DFT results

- cubic ScAu₂Zn (space group #225), (110) facet, 4.6 Å thick film: HSE calculated band gap 0.00 eV
- triclinic zinc metatitanate (space group #2), (010) facet, 9.7 Å thick film: optB86b-vdW electron affinity 4.02 eV
- rock-salt chromium nitride: DFT-LDA (remark: not the ground state) density of states within about 0.2 eV of the Fermi level 1.365 states/eV per atom, mean Fermi velocity 2.124 10⁵ m/s, spin polarisation near the Fermi level 64.66 %, largest spin moment on one atom 2.065 μB [measured: ordered moment 2.4 μB (for Cr, in the orthorhombic phase below the Néel point, by neutron diffraction)]
- AgCuIn2Te4 (space group I-42m): PET-MAD-S 1.6 (machine-learned potential) bulk modulus 44 GPa
- In3Al2N4As (space group Cm): HSE density of states within about 0.4 eV of the Fermi level 0.049 states/eV per atom
- IrRhZnSn, (110) film, about 9 Å thick: HSE work function 4.83 eV
- rhombohedral In₃Te₄ (space group #166), Bi dopant on an In site (site 1 of 2), 1 out of 12: vdW-DF3-opt1 (remark: doubtful: it includes the strain energy of another functional's geometry) substitution energy 0.39 eV
- cubic MgRhSb (space group #216): r²SCAN lattice constant a 6.202 Å, density 6.933 g/cm³, mean distance to the nearest neighbour 2.685 Å, shortest distance between two atoms 2.685 Å